Q: What does HSE06@PBE give for In2GaAlS6 (space group Cm) (+2% biaxial strain in the (010) plane)?
A: The theoretical direct gap E_g,dir is 2.469 eV.

Measurements on unstrained Mo0.5W0.5S2 (alloy, 2H, P63/mmc) find a smallest direct gap of 1.94 eV (80 K, reflectance spectroscopy).
Task: estimate the hybrid DFT (HSE06) result for molybdenum tungsten sulfide (MoWS4) (space group P-6m2) (-0.5% biaxial strain in the (0001) plane).
Answer: theoretical direct gap E_g,dir 2.078 eV

Task: estimate the optB86b-vdW result for scandium gallium oxide (ScGa3O6) (space group Cm).
Answer: theoretical direct gap E_g,dir 2.853 eV

Q: What does HSEsol give for a sheet of BiGe2SbS5 (+2.25% biaxial strain in its plane)?
A: The theoretical direct gap E_g,dir is 1.122 eV.

Q: What does HSE03 give for zirconium platinum silicide (ZrPtSi) (space group F-43m) (-1.5% biaxial strain in the (001) plane)?
A: The theoretical direct gap E_g,dir is 2.244 eV.

Task: estimate the PBEsol+D3(BJ) result for rock salt lithium hydride (+1.6% uniaxial strain along [111], other dimensions held).
Answer: theoretical direct gap E_g,dir 2.676 eV

Q: What does HSE06@PBE give for PbSbAsO6 (space group P312) (+1% biaxial strain in the (0001) plane)?
A: The theoretical direct gap E_g,dir is 3.406 eV.

Experimentally, unstrained OsSbS (P21/c) has a band gap of 1.2 eV (powder, 300 K, handbook value).
Q: What does hybrid DFT (HSE06) give for OsSbS (space group P21/c) (on the lattice of FeSbS)?
A: The theoretical direct gap E_g,dir is 2.358 eV.